| compound | space group | system | theory | remark | result | expt. |
|---|---|---|---|---|---|---|
| rhombohedral AgK₂Cs₃Sb₂ | #166 | Ag-site Cd, on 1 of 4 sublattice sites | TASK | doubtful | net spin moment of the cell 0.999 μB | - |
| Ti4RuNi3Si4 | Pm | - | r2SCAN+rVV10 | - | density of states within about 0.4 eV of the Fermi level 0.640 states/eV per atom | - |
| hexagonal Mn₃BaAs₃ | #176 | (0001)-oriented surface, 4.1 Å thick film | GGA-PBEsol | - | ionization energy 4.6 eV | - |
| orthorhombic ReMoS₂Te₂ | #44 | (110)-oriented surface, 10.0 Å thick film | LDA | doubtful: it includes the strain energy of another functional's geometry | surface energy 0.7 J/m2 | - |
| trigonal Ga₂AlCu₃Te₆ | #157 | - | PBEsol+D3(BJ) | - | density of states within about 0.4 eV of the Fermi level 0.233 states/eV per atom; energy of mixing from CuGaTe2 and CuAlTe2 in the P3m1 structure -0.540 meV/atom | - |
| Y10FeNiTe8 | P4/m | - | vdW-DF3-opt2 | - | volume 28 Å³/atom | - |
| tetragonal Al₃AuY₄ | #123 | - | r2SCAN+SOC | doubtful: it includes the strain energy of another functional's geometry | formation energy -0.6 eV/atom | - |
| monoclinic BiAgBaSe₃ | #11 | (010)-oriented surface, 6.4 Å thick film | HISS | - | ionization energy 5.2 eV | - |
| WAs2 | C2/m | Li substituting for W, 1 in 12 | HSE | - | density of states within about 0.4 eV of the Fermi level 0.276 states/eV per atom | - |
| cubic GaCoRuTa | #216 | neutral Ta antisite on the Ga site, 32 atoms per supercell | GGA-PBEsol | - | density of states within about 0.4 eV of the Fermi level 0.636 states/eV per atom; spin polarisation near the Fermi level 24.94 %; net spin moment of the cell 9.291 μB; largest spin moment on one atom 1.031 μB | - |
| cubic CuNi₃O | #221 | neutral Ni antisite on the Cu site, 40 atoms per supercell | AM05 | doubtful | net spin moment of the cell 2.303 μB | - |
| trigonal Ga₃NiCo₂ | #164 | (101̄0)-oriented surface, 10.5 Å thick film | GGA-PBEsol | - | density of states within about 0.2 eV of the Fermi level 0.681 states/eV per atom; spin polarisation near the Fermi level -6.98 %; largest spin moment on one atom 0.522 μB | - |
| VLuO₃ perovskite | - | (001)-oriented surface, 5.1 Å thick film | rMS-RPBEl | doubtful: it includes the strain energy of another functional's geometry | surface energy 1.3 J/m2 | - |
| La2Cu2O5 | Pbam | (100) surface, 10.8 Å film | r²SCAN | - | calculated band gap 0.0 eV | - |
| orthorhombic CdPb₃S₄ | #44 | Pb-site In (5-fold site), on 1 of 9 sublattice sites | r2SCAN+rVV10 | - | lattice constant a 3.968 Å; lattice constant b 8.276 Å; lattice constant c 11.95 Å; mean distance from the doped site to its 5 nearest neighbours 2.712 Å; change in volume per atom -1.281 % | - |
| monoclinic BiK₄Sb₃S₄Se₄ | #8 | - | PET-MAD-S 1.6 (machine-learned potential) | - | volume 29 Å³/atom | - |
| tetragonal Al₂Cr | #141 | (001)-oriented surface, 17.3 Å thick film | GGA-PBEsol | - | work function 4.6 eV | - |
| cubic AlCu₇ | #225 | neutral Cu vacancy (next to 2 Al and 10 Cu), 32-atom cell, Cu-rich growth conditions | r²SCAN | - | formation energy 1.2 eV | - |
| tetragonal TiBaO₃ | - | Ba-site Ca, on 1 of 8 sublattice sites | PET-OMat-S (machine-learned potential) | - | substitution energy 0.0 eV | - |
| TiAl3-type Ga₃Hf | - | Ga-site In (site 2 of 2), on 1 of 27 sublattice sites | GGA-PBEsol | - | substitution energy 0.5 eV | - |
| rock-salt MgSe | - | Mg-site Ni, on 1 of 27 sublattice sites | PBEsol+SOC | - | net spin moment of the cell 1.993 μB; largest spin moment on one atom 1.228 μB; largest orbital moment on one atom, in size 0.119 μB | - |
| tetragonal AgBaO₂ | #123 | Ba-site Ca, 12.5% Ca doping | v2-sregTM | - | density of states within about 0.4 eV of the Fermi level 0.179 states/eV per atom | - |
| tetragonal AgSc₃Cd₂ | #123 | - | GGA-PBEsol | - | elastic constant C33 99.40 GPa; elastic constant C44 58.99 GPa; Poisson's ratio (Hill average) 0.303; longitudinal speed of sound in a polycrystal 4.534 km/s; transverse speed of sound in a polycrystal 2.410 km/s; elastic Debye temperature 292.7 K | - |
| AlAuTi | - | (112̄0)-oriented film, thickness ≈ 9 Å | r²SCAN | - | density of states within about 0.2 eV of the Fermi level 0.926 states/eV per atom | - |
| CdZn4Se2Te3 | R3m | (11-20) surface, 4.2 Å film | LDA | - | electron affinity 3.4 eV | - |
| tetragonal TaGaO₄ | #109 | - | AM05 | - | calculated widest gap near the Fermi level 2.308 eV; calculated gap between filled and empty levels 2.308 eV | TaGaO4 (P2/c): band gap 4.61 eV (powder, diffuse reflectance) |
| trigonal RhCsSe₂ | #164 | neutral Rh self-interstitial, relative to the pure elements, supercell of 36 atoms | r²SCAN | - | formation energy 2.5 eV | - |
| orthorhombic AlFe₂LaO₆ | #44 | - | HSE | - | formation energy -2.4 eV/atom | - |
| monoclinic Na₄RbI₅ | #12 | (110)-oriented surface, 8.8 Å thick film | LDA | - | electron affinity 2.3 eV | - |
| orthorhombic PtHfSi₂ | #31 | (010)-oriented surface, 5.7 Å thick film | r²SCAN | doubtful | density of states within about 0.2 eV of the Fermi level 0.355 states/eV per atom | - |
| Ti3Ta2Nb2N7 | Cm | neutral Ta vacancy (site 1 of 2), 42-atom cell | GGA-PBEsol | - | density of states within about 0.4 eV of the Fermi level 0.464 states/eV per atom | - |
| tetragonal ZnAlMn₂ | #123 | - | GGA-PBEsol | - | volume 13 Å³/atom | - |